Crystal  Symmetry  Case  Functional  Remark  Result  lab value
alpha-CsCl  -  (111) plane strained biaxially by +0.5%  SevenNet-0 (machine-learned potential)  -  volume 37.4 Å^3/atom  unstrained CsCl (Pm-3m): volume 35.04 Å³/atom (diffraction)
CuZnO<sub>2</sub>  Cm  -  DFT (PBE)  doubtful  maximum site-projected spin moment 0.359 Bohr magnetons  -
Ta<sub>2</sub>C<sub>3</sub>  Pnma  in the unit cell of Ta<sub>2</sub>N<sub>3</sub>  DFT (PBEsol)  -  electronic density of states near the Fermi level (within about 0.4 eV) 0.392 states/eV per atom  -
ordered InTe<sub>0.25</sub>Se<sub>0.25</sub>S<sub>0.5</sub>  -  freestanding sheet, uniaxial strain ε<sub>yy</sub> = +1%, y in-plane and ⊥ shortest lattice vector  HSE06@PBE  -  calculated band gap 2.03 eV  -
KCuNiF<sub>5</sub>  Imma  -  PBE+U  -  lattice constant a 6.073 angstrom; unit-cell edge length b 7.327 angstrom; c-axis length 10.45 angstrom  -
CoCu  R-3m  -  WC  -  ΔE relative to P-6m2 -12.96 meV per atom; Poisson's ratio (Hill) 0.322; longitudinal wave speed c<sub>L</sub> in a polycrystal 5.804 km/s; polycrystalline transverse sound velocity 2.971 km/s; Debye temperature from elastic constants 446.1 K  -
Na<sub>2</sub>AuScF<sub>6</sub>  Fm-3m  -  DFT (PBE)  -  CBM effective mass 0.63 m₀  -
ScGaAlN<sub>3</sub>  Imm2  -  DFT-LDA  -  calculated band gap 1.57 eV  -
lithium niobate-type TiFeO<sub>3</sub>  -  -  rSCAN  -  electronic density of states near the Fermi level (within about 0.2 eV) 0.142 states/eV per atom; spin polarization around the Fermi energy -100 %; maximum site-projected spin moment 3.748 Bohr magnetons  TiFeO3 (ilmenite, R-3): ordered moment 4 μB (for Fe)
Mo<sub>2</sub>HfCN<sub>2</sub>  P3m1  -  DFT (PBEsol)  -  density 10.79 g/cm3; mean NN distance 2.155 angstrom; lattice constant a 3.071 angstrom; c-axis length 7.733 angstrom; average Mo-site bond length (6 nearest neighbors) 2.180 angstrom  -
rock salt CdTe  Fm-3m  -  rSCAN  -  electronic density of states near the Fermi level (within about 0.2 eV) 0.351 states/eV per atom; Fermi-surface average of v<sub>F</sub> 5.055 10⁵ m/s  -
TiTaO<sub>4</sub>  I-4m2  +2% [100] uniaxial strain  DFT (PBE)  -  calculated band gap 0.00 eV  -
PbSiF<sub>6</sub>  R-3  (10-10) plane strained biaxially by -1%  SevenNet-0 (machine-learned potential)  -  elastic strain energy 0.366 meV per atom; mean biaxial stress (tension positive) -0.372 GPa  -
Ni<sub>2</sub>AgCu<sub>3</sub>  Pm  +2.4% (001) biaxial strain, out-of-plane dimension fixed  DFT (PBEsol)  -  mean NN distance 2.518 angstrom; smallest first-neighbour distance of copper 2.483 angstrom; distance from Cu to its farthest first-shell neighbor 2.715 angstrom  -
AlBN<sub>2</sub>  P-4m2  (001) plane strained biaxially by -3.6%  PET-OMat-S+D3(BJ) (machine-learned potential)  -  elastic strain energy 35.65 meV per atom; mean biaxial stress (tension positive) -20.93 GPa  -
cubic ZnS  -  -  r2SCAN meta-GGA  -  hole conductivity effective mass (directional harmonic mean) 0.398 m₀; maximum zone-centre vibrational frequency of the computational cell 327.1 cm⁻¹  hole mass 0.59 m_e (zincblende, 300 K)